Simulation summary

AM05 run on ScAgSe₂ (scandium silver selenide) (P3̄m1, #164), (0001) plane strained biaxially by +1.5% finished: theoretical lowest direct band-gap energy E_dir = 1.070 eV
r2SCAN meta-GGA run on InAlN2 (R3m), -1.6% biaxial strain in the (0001) plane finished: conduction-band effective mass = 0.17 m0
DFT (PBEsol) run on zinc blende ZnS, uniaxial strain ε = +1.5% along [001] finished: lowest zone-center optical phonon frequency (negative if imaginary) = 277.7 cm⁻¹, lattice thermal conductivity (κxx + κyy + κzz)/3 at 300 K = 40.64 W/(m·K), κL (⊥ c, 300 K) = 40.19 W/(m·K), lattice thermal conductivity in the c direction at 300 K = 41.53 W/(m·K), mean κ_lat of the monoisotopic crystal at T = 300 K = 46.68 W/(m·K); vs lab value: unstrained ZnS (F-43m): thermal conductivity = 27 W/(m K) (300 K), thermal conductivity = 27.2 W/(m K) (298 K, multispectral-grade CVD); unstrained ZnS (zincblende, F-43m): thermal conductivity = 26.5 W/(m K) (273 K)
GW (G0W0 from PBE) run on antifluorite lithium selenide (Fm3̄m, #225), under 1.5 GPa finished: theoretical lowest direct band-gap energy E_dir = 5.303 eV